Calculations on Cd1 Cl2 (space group #136) with r2SCAN+rVV10, averaged at 300 K yield a direction-averaged hole mass of 1.48 m₀.
Calculations on interstitial H in Cu2ZnSiSe4 (space group I-4) with r2SCAN, against HSE06's band edges yield a donor energy level below the bottom of the conduction band of 1.04 eV, an acceptor level above the VBM of 0.89 eV, a distance of the deepest charge transition level from the closer band edge of 0.89 eV and a formation energy of interstitial H⁺ with the Fermi level at the valence band maximum of 1.08 eV.
With r2SCAN+D4, we obtain for As4 S4 (space group #15) a volume per atom of 25 A^3/atom. In experiments on it, the volume is 25.38 Å³/atom (diffraction).
Calculations on Naᵢ in ordered Ga₀.₂Al₀.₈N (space group #36) with the study of a defect (r2SCAN, against HSE06's band edges, with one trapped carrier's self-interaction removed) yield an E_f(defect) at E_F = (E_V + E_C)/2 for the most favorable chemical potentials of 4.15 eV and an E_f(Na_i) at E_F = E_VBM + E_g/2 with μ_Na at its elemental value of 4.01 eV.
With r²SCAN, we obtain for Be1 Si1 Y2 (space group #38) a calculated density of 4.13 g cm⁻³, a formation energy with respect to competing phases of 43 meV per atom, a cohesive energy (E_coh) of 4.71 eV atom⁻¹ and a DOS(E_F) of 0.60 per eV per atom.
With RPA, on RPBE's structures, we obtain for the (0001) face of La2 Pt6 Si1 (space group #164) a CO adsorption energy E_ads calculated within the random-phase approximation (RPA) of -0.58 eV.
Calculations on K2 Ni1 O10 P2 W1 (space group #92) with r2SCAN+U yield a ΔE_f of -2.4 eV atom⁻¹.
With the study of adsorption in HSE06+D4 (starting from r2SCAN's structures), we obtain for the (0001) face of N2 Sn2 Zr3 (space group #166) an E_ads(H) from HSE06+D4 of -0.06 eV, an OH adsorption energy (HSE06+D4) of 0.11 eV and a difference in adsorption energies (H minus OH) at the HSE06-D4 level of -0.17 eV.